Computed values

Q: What does r2SCAN+rVV10 give for a neutral S vacancy (VS) in CaMo3S4 (P-1, No. 2)?
A: The net magnetic moment of the vacancy supercell relative to the pristine supercell is 0.00 Bohr magnetons.

Task: estimate the the study of a defect in HSE06 (with r2SCAN+rVV10's lattice and size correction) result for interstitial H in Ca3HgMo4O16 (P-4).
Answer: Hi donor depth below the CBM, calculated with the HSE06 hybrid functional 0.31 eV, HSE06 depth of the defect's deepest level from the nearer band edge 0.31 eV and HSE06 defect formation energy of interstitial hydrogen in the +1 charge state (Fermi level at the VBM, H2 gas reservoir) -2.10 eV

Task: estimate the r2SCAN+rVV10 result for BaSr2GeO4(O2) (Cmc21, No. 36).
Answer: calculated direct gap Eg^dir 3.34 eV

Q: What does r2SCAN meta-GGA give for MnNi (P21/m, No. 11)?
A: The maximum local magnetic moment is 3.77 Bohr magnetons, the Js is 0.00 T, the abs(P(EF)) is 0.00 % and the magnetic energy difference ΔE = E_other − EFM (lowest-energy other order) is -5 meV per magnetic atom.

Q: What does r2SCAN meta-GGA give for CsNb3O6 (P-62m)?
A: The total magnetic moment per atom is 0.00 Bohr magnetons per atom.

Q: What does r2SCAN meta-GGA give for CsSr2LaMg8Al8N16 (I4/m, No. 87)?
A: The formation energy is -1.21 eV atom⁻¹.

Task: estimate the r2SCAN meta-GGA result for a (20-21)-oriented Re2C surface (P63/mmc, No. 194).
Answer: γ_surf 3.86 J/m^2

Q: What does DFT (PBEsol) give for NaSc6N2 (P-3m1)?
A: The maximum local magnetic moment is 0.27 Bohr magnetons, the Js is 0.02 T and the abs(P(EF)) is 1 %.

Q: What does r2SCAN meta-GGA give for a (1 1 0)-oriented Ir3PtP2 surface (I41md, No. 109)?
A: The γ_surf is 1.72 J/m^2.

Task: estimate the r2SCAN+rVV10 result for Rb3LuF6 (C2/c) (no spin).
Answer: V/N 18.8 Å^3/atom

Task: estimate the HSE06 hybrid DFT result for Cs2LaTh5O11N (Pm, No. 6).
Answer: total magnetic moment per atom 0.00 Bohr magnetons per atom

Task: estimate the HSE06, as a correction to r2SCAN+rVV10 result for the (201) surface of NaLi5MgTe4 (Pmmn) (against: InP).
Answer: ionization energy I from DFT-HSE06 4.97 eV and HSE06 electron affinity 1.60 eV

Task: estimate the r2SCAN meta-GGA result for Rh5In6 (Immm, No. 71).
Answer: crystallographic density Dx 10.31 g cm⁻³, E_hull (compound itself excluded from the hull) 6 meV/atom, cohesive energy of the solid 4.29 eV atom⁻¹ and DOS at EF 0.39 per eV per atom

Q: What does RPBE give for a (1 0 0)-oriented MoNi3 surface (Pmmn, No. 59) (slab: large)?
A: The RPBE-calculated hydrogen adsorption energy ΔE_H* is -0.59 eV, the RPBE-calculated nitrogen adsorption energy ΔE_N* is -0.64 eV and the hydrogen adsorption energy minus nitrogen adsorption energy calculated with the RPBE functional is 0.05 eV.

Task: estimate the r2SCAN meta-GGA result for Y2O2Te (I4/mmm, No. 139).
Answer: weighted surface energy of the Wulff shape 0.84 J/m^2, area fraction of the dominant facet family in the Wulff shape 40 %, flatness of the equilibrium crystal shape 1.44, elongation of the Wulff shape 1, sphericity of the Wulff shape 0.92 and ΔEf (5 nm particle) -3.123 eV atom⁻¹

Task: estimate the r2SCAN+rVV10, against HSE06's band edges result for Al on Sn's site in CaMgSn2N4 (R-3m).
Answer: Al acceptor level above the valence band maximum 0.42 eV and deepest defect level measured from the nearest band edge 0.42 eV

Q: What does r2SCAN meta-GGA give for NbMo2O6 (P42/mnm, No. 136)?
A: The bulk modulus B0 is 225 GPa.

Task: estimate the DFT-LDA result for a (11-23)-oriented Zr2W3Re surface (R-3m, No. 166).
Answer: γ_surf 3.29 J/m^2

Q: What does r2SCAN meta-GGA give for Ti13Sn8N7 (R3m, No. 160)?
A: The formation energy is -1.11 eV atom⁻¹.

Q: What does r2SCAN meta-GGA give for the (12-1) surface of Na7Be8MnSiO4(AsO4)7 (C2)?
A: The γ_surf is 0.88 J/m^2.

Q: What does r2SCANh give for Sr2CdAs2 (Cmc21, No. 36)?
A: The formation energy is -1.17 eV atom⁻¹.

Q: What does r2SCAN meta-GGA give for Nb2Ni5Cu (P4/mmm)?
A: The bulk modulus B0 is 221 GPa.

Q: What does r2SCAN meta-GGA give for Cu29O16 (R-3m, No. 166)?
A: The crystallographic density Dx is 5.89 g cm⁻³, the E_hull (compound itself excluded from the hull) is 75 meV/atom, the cohesive energy of the solid is 3.99 eV atom⁻¹ and the DOS at EF is 0.55 per eV per atom.

Q: What does r2SCAN, against HSE06's band edges give for a N-on-O substitution (NO) in TlIn(BO3)2 (R32, No. 155)?
A: The donor ionization energy ΔED from the conduction band edge is 2.70 eV, the acceptor energy level EA measured from the top of the valence band is 2.18 eV and the depth of the deepest nitrogen defect level is 0.80 eV.

Q: What does r2SCAN meta-GGA give for HfO2 (Pbca, No. 61)?
A: The formation energy is -3.76 eV atom⁻¹.
When HfO2 (phase not stated) is measured, the formation enthalpy is -273.6 kcal/mol (298.15 K, combustion calorimetry).

Q: What does r2SCAN+rVV10 give for the (130) surface of LiMg2Te2I (Cmc21)?
A: The γ_surf is 0.37 J/m^2.

Task: estimate the r2SCAN+D4 result for Bi(TeO3)I (Pnma, No. 62).
Answer: V/N 21.3 Å^3/atom
As measured, Bi(TeO3)I (P4/nmm) has a volume of 19.68 Å³/atom (293 K, diffraction).

Q: What does r2SCAN+rVV10 give for ordered Mg0.75Cd0.25Se (I-42m, No. 121)?
A: The formation energy is -1.27 eV atom⁻¹.

Task: estimate the r2SCAN+U result for Ti5V7O28 (R3).
Answer: crystallographic density Dx 2.72 g cm⁻³, E_hull (compound itself excluded from the hull) 52 meV/atom and DOS at EF 0.16 per eV per atom

Q: What does DD-r2SCANH with spin-orbit coupling give for Li12Cu10Te11 (C2)?
A: The calculated Eg is 2.00 eV.

Q: What does r2SCAN meta-GGA give for Ba5Si4O8Cl10 (P-3m1, No. 164)?
A: The formation energy is -2.95 eV atom⁻¹.

Q: What does r2SCAN meta-GGA give for MnRh2Al4 (R-3m, No. 166)?
A: The total magnetic moment per atom is 0.00 Bohr magnetons per atom.